Simulation summary

Task: estimate the r2SCAN+rVV10 result for W2TeSe2S (space group P3m1).
Answer: gap slope with pressure 6.1 meV/GPa, calculated gap slope with log volume -0.24 eV, calculated least direct gap slope with log volume -1.56 eV and hydrostatic bulk modulus 39.2 GPa

Q: What does r2SCAN give for Rb2CuRhCl6 (space group Fm-3m)?
A: The gap slope with pressure is 0.7 meV/GPa, the calculated gap slope with log volume is -0.03 eV, the calculated least direct gap slope with log volume is -0.29 eV and the hydrostatic bulk modulus is 44.2 GPa.

Q: What does r2SCAN+rVV10 give for PN4H8I (space group P4/nbm)?
A: The gap slope with pressure is 52.1 meV/GPa, the calculated gap slope with log volume is -0.57 eV, the calculated least direct gap slope with log volume is -0.57 eV and the hydrostatic bulk modulus is 10.8 GPa.

Task: estimate the r2SCAN result for BiRuO4 (space group C2/c).
Answer: gap slope with pressure -30.0 meV/GPa, calculated gap slope with log volume 2.73 eV, calculated least direct gap slope with log volume 1.28 eV, log moment slope with log volume -0.02 and hydrostatic bulk modulus 90.8 GPa

Q: What does r2SCAN give for NaAuF4 (space group I4/mcm)?
A: The gap slope with pressure is -26.2 meV/GPa, the calculated gap slope with log volume is 1.03 eV, the calculated least direct gap slope with log volume is 1.03 eV and the hydrostatic bulk modulus is 39.3 GPa.

Q: What does r2SCAN give for ZnInGaS4 (space group I-4)?
A: The gap slope with pressure is 60.2 meV/GPa, the calculated gap slope with log volume is -2.67 eV, the calculated least direct gap slope with log volume is -2.67 eV and the hydrostatic bulk modulus is 44.4 GPa.

Task: estimate the r2SCAN result for Ca3MgO4 (space group Cmmm).
Answer: gap slope with pressure -6.1 meV/GPa, calculated gap slope with log volume 0.76 eV, calculated least direct gap slope with log volume 0.41 eV and hydrostatic bulk modulus 125 GPa

Task: estimate the r2SCAN result for DyMoO4Cl (space group C2/m) (remark: 4f levels left out).
Answer: gap slope with pressure 4.1 meV/GPa, calculated gap slope with log volume -0.33 eV, calculated least direct gap slope with log volume -0.99 eV and hydrostatic bulk modulus 80.5 GPa

Q: What does r2SCAN give for LaP7 (space group P21/c)?
A: The gap slope with pressure is -16.8 meV/GPa, the calculated gap slope with log volume is 1.00 eV, the calculated least direct gap slope with log volume is 0.78 eV and the hydrostatic bulk modulus is 59.9 GPa.

Q: What does r2SCAN give for Ba4La2Ti3Nb2O18 (space group R-3m)?
A: The gap slope with pressure is 15.4 meV/GPa, the calculated gap slope with log volume is -2.22 eV, the calculated least direct gap slope with log volume is -2.22 eV and the hydrostatic bulk modulus is 144 GPa.

Task: estimate the r2SCAN result for low-temperature Cu7PS6.
Answer: gap slope with pressure 8.2 meV/GPa, calculated gap slope with log volume -0.59 eV, calculated least direct gap slope with log volume -0.47 eV and hydrostatic bulk modulus 71.0 GPa

Q: What does r2SCAN+U give for Sr4CoSbO8 (space group Cmmm)?
A: The gap slope with pressure is -2.0 meV/GPa, the calculated gap slope with log volume is 0.24 eV, the calculated least direct gap slope with log volume is 0.18 eV, the log moment slope with log volume is 0.03 and the hydrostatic bulk modulus is 117 GPa.

Q: What does r2SCAN+U give for Mn4CrF10 (space group R-3m)?
A: The gap slope with pressure is 0.7 meV/GPa, the calculated gap slope with log volume is -0.08 eV, the calculated least direct gap slope with log volume is -0.13 eV, the log moment slope with log volume is 0.05 and the hydrostatic bulk modulus is 110 GPa.

Task: estimate the r2SCAN+rVV10 result for RbTlSiSe2S (space group C2/m).
Answer: gap slope with pressure -100 meV/GPa, calculated gap slope with log volume 1.79 eV, calculated least direct gap slope with log volume 2.44 eV and hydrostatic bulk modulus 17.9 GPa

Task: estimate the r2SCAN result for Lu(SeO3)F (space group P2_1/m).
Answer: gap slope with pressure -110 meV/GPa, calculated gap slope with log volume 7.42 eV, calculated least direct gap slope with log volume 6.32 eV and hydrostatic bulk modulus 67.1 GPa

Q: What does r2SCAN+U give for BaCo2(PO4)2 (space group P21/c)?
A: The gap slope with pressure is -41.1 meV/GPa, the calculated gap slope with log volume is 2.54 eV, the calculated least direct gap slope with log volume is 2.34 eV, the log moment slope with log volume is 0.01 and the hydrostatic bulk modulus is 61.8 GPa.

Q: What does r2SCAN give for K6Pb2O5 (space group P-1)?
A: The gap slope with pressure is 73.1 meV/GPa, the calculated gap slope with log volume is -1.83 eV, the calculated least direct gap slope with log volume is -1.91 eV and the hydrostatic bulk modulus is 25.1 GPa.

Q: What does r2SCAN+U give for KMnF4·H2O (space group C2/c)?
A: The gap slope with pressure is -53.4 meV/GPa, the calculated gap slope with log volume is 1.30 eV, the log moment slope with log volume is 0.07 and the hydrostatic bulk modulus is 24.4 GPa.

Task: estimate the r2SCAN+rVV10 result for C18H10Ca2CuO14 (space group P-1).
Answer: gap slope with pressure 6.7 meV/GPa, calculated gap slope with log volume -0.17 eV, calculated least direct gap slope with log volume 0.78 eV and hydrostatic bulk modulus 25.8 GPa

Task: estimate the r2SCAN result for YTiO3F (space group C2/m).
Answer: gap slope with pressure 16.8 meV/GPa, calculated gap slope with log volume -1.37 eV, calculated least direct gap slope with log volume -1.29 eV and hydrostatic bulk modulus 81.7 GPa

Task: estimate the r2SCAN result for Ba(IO3)2·H2O (space group C2/c).
Answer: gap slope with pressure -42.9 meV/GPa, calculated gap slope with log volume 1.42 eV, calculated least direct gap slope with log volume 1.33 eV and hydrostatic bulk modulus 33.1 GPa
When it is measured, the bulk modulus is 37.2 GPa (single crystal, 295 K, high-pressure single-crystal X-ray diffraction to 15 GPa).

Task: estimate the r2SCAN+rVV10 result for Ba2ZrTe4 (space group P2_1/m).
Answer: gap slope with pressure -119 meV/GPa, calculated gap slope with log volume 2.85 eV, calculated least direct gap slope with log volume 2.85 eV and hydrostatic bulk modulus 24.0 GPa

Task: estimate the r2SCAN+rVV10 result for C8H7CoN3OS2 (space group P-1).
Answer: gap slope with pressure -13.4 meV/GPa, calculated gap slope with log volume 0.18 eV, calculated least direct gap slope with log volume 0.18 eV, log moment slope with log volume -0.03 and hydrostatic bulk modulus 13.6 GPa

Task: estimate the r2SCAN+rVV10 result for CH4O2N2 (space group P2_12_12_1).
Answer: gap slope with pressure -51.4 meV/GPa, calculated gap slope with log volume 1.61 eV, calculated least direct gap slope with log volume 1.51 eV and hydrostatic bulk modulus 31.3 GPa

Q: What does r2SCAN give for BaGa2GeO6 (space group C2/c)?
A: The gap slope with pressure is 31.8 meV/GPa, the calculated gap slope with log volume is -2.08 eV, the calculated least direct gap slope with log volume is -2.78 eV and the hydrostatic bulk modulus is 65.3 GPa.

Task: estimate the r2SCAN+U result for Sr2Cr3O8 (space group P-1).
Answer: gap slope with pressure -3.8 meV/GPa, calculated gap slope with log volume 0.48 eV, calculated least direct gap slope with log volume -0.15 eV, log moment slope with log volume 0.45 and hydrostatic bulk modulus 126 GPa

Q: What does r2SCAN+U give for NiP2O7 (space group P-1)?
A: The gap slope with pressure is -6.8 meV/GPa, the calculated gap slope with log volume is 0.30 eV, the calculated least direct gap slope with log volume is 0.53 eV, the log moment slope with log volume is 0.04 and the hydrostatic bulk modulus is 43.4 GPa.

Task: estimate the r2SCAN+rVV10 result for Tl2CeAg2S4 (space group C2/m).
Answer: gap slope with pressure 23.8 meV/GPa, calculated gap slope with log volume -1.08 eV, calculated least direct gap slope with log volume -1.25 eV and hydrostatic bulk modulus 45.5 GPa

Task: estimate the r2SCAN+U result for BaMo2F8 (space group Immm).
Answer: gap slope with pressure 20.2 meV/GPa, calculated gap slope with log volume -1.01 eV, calculated least direct gap slope with log volume -1.01 eV, log moment slope with log volume 0.04 and hydrostatic bulk modulus 50.0 GPa

Task: estimate the r2SCAN+U result for V2(PO4)(P2O7) (space group P-1).
Answer: gap slope with pressure -5.8 meV/GPa, calculated gap slope with log volume 0.49 eV, calculated least direct gap slope with log volume 0.58 eV, log moment slope with log volume 0.17 and hydrostatic bulk modulus 83.8 GPa

Q: What does r2SCAN give for Eu3AuO6 (space group P-1)?
A: The gap slope with pressure is 3.6 meV/GPa, the calculated gap slope with log volume is -0.44 eV, the calculated least direct gap slope with log volume is -1.09 eV, the log moment slope with log volume is 0.13 and the hydrostatic bulk modulus is 123 GPa.

Task: estimate the r2SCAN+rVV10 result for ordered MgTe0.5Se0.5 (space group I-42d).
Answer: gap slope with pressure 104 meV/GPa, calculated gap slope with log volume -4.62 eV, calculated least direct gap slope with log volume -4.62 eV and hydrostatic bulk modulus 44.4 GPa